DFT results

## B1 RbH
r²SCAN+D4 results
unit cell dimension a: 5.957 angstrom
experimental value: a = 6.05 Å (rock salt)

## LiCrGe2O6 pyroxene
HSE06+D3 results
computed direct gap Eg^dir: 4.96 eV

## B2 LaAg
DFT-r2SCAN results
enthalpy of formation: -0.3 eV per atom

## rock-salt LiBr in Fm-3m, no. 225
BEEF-vdW results
unit cell dimension a: 5.514 angstrom
experimental value: a = 5.5 Å (rock-salt, powder X-ray diffraction)

## TlAgTe2 in I-4m2, no. 119
r²SCAN-L results
enthalpy of formation: -0.1 eV per atom
experimental value: formation enthalpy = -62.1 kJ/mol (298 K, EMF)

## monoclinic MoO2 in P2_1/c, no. 14
DFT-PBEsol results
magnetization M: 0.0 μB per atom

## fluorite-type SrF2
HSE06+D3 results
Γ-point TO mode frequency: 222 cm-1
experimental value: zone-centre TO phonon = 217 cm⁻¹ (fluorite)

## kyawthuite (BiSbO4)
DFT-HSE06 results
computed VBM–CBM gap: 4.3 eV

## BaIn2O4 in P2_1/c, no. 14
DFT-PBE results
V/N: 15 Å³ per atom
experimental value: volume = 14.68 Å³/atom (diffraction)

## MoOCl2 in C2/m, no. 12
HSEsol results
m_spin(Mo): 0.59 Bohr magnetons

## tetragonal BiOCl
revPBE results
remark: it relaxed far from the starting structure; the highest of several in any direction
νLO(Γ): 503 cm-1

## monazite EuPO4
DFT-r2SCAN results
enthalpy of formation: -3.0 eV per atom
experimental value: formation enthalpy = -1870 kJ/mol (powder, 298 K, oxide melt solution calorimetry)

## rock-salt NbC in Fm-3m
DFT-r2SCAN results
bulk elastic modulus: 313 GPa
experimental value: bulk modulus = 320 GPa (298 K, isothermal)

## GaN
vdW-DF2 results
remark: without LO-TO splitting
maximum zone-center phonon frequency (no LO-TO splitting): 617 cm-1
experimental value: highest zone-centre phonon = 692 cm⁻¹ (300 K, inelastic x-ray scattering)

## ScAlO3 perovskite in Pnma, no. 62
r²SCAN0 results
unit cell dimension a: 5.196 angstrom
length of lattice vector b: 7.161 angstrom
cell parameter along the c axis: 4.903 angstrom
experimental value: a = 5.232, b = 7.205, c = 4.937 Å (283 K, diffraction, on the paper's own axes)

## A15 Zr3Au in Pm-3n
vdW-DF3-opt2 results
enthalpy of formation: -0.4 eV per atom

## olivine-type Mg2GeSe4
B3LYP results
unit cell dimension a: 13.716 angstrom
length of lattice vector b: 7.981 angstrom
cell parameter along the c axis: 6.418 angstrom

## rhombohedral CrBr3
B3LYP results
remark: it relaxed far from the starting structure
computed direct gap Eg^dir: 3.50 eV
experimental value: optical gap = 1.68 eV (4.2 K, optical absorption)

## LiBa4Ga5Se12 in P-42_1c, no. 114
DFT-r2SCAN results
cohesive energy: 3.90 eV per atom

## LiF, at the r2SCAN geometry
AFQMC results
cohesive energy: 4.45 eV per atom
experimental value: cohesive energy = 849 kJ/mol (enthalpy of atomization)

## cubic SrTiO3
AM05 results
bulk elastic modulus: 181 GPa
experimental value: bulk modulus = 176 GPa

## Pt2Al3 in P-3m1, no. 164
DFT-r2SCAN results
V/N: 16 Å³ per atom

## spessartine (Mn3Al2Si3O12)
LAK results
enthalpy of formation: -2.8 eV per atom
experimental value: formation enthalpy = -5686.9 kJ/mol (spessartine, 298 K)

## ZnAl2O4 spinel
DFT-HSE06 results
static dielectric constant ε0: 9
experimental value: static permittivity = 8.5 (spinel, ceramic, at microwave frequency)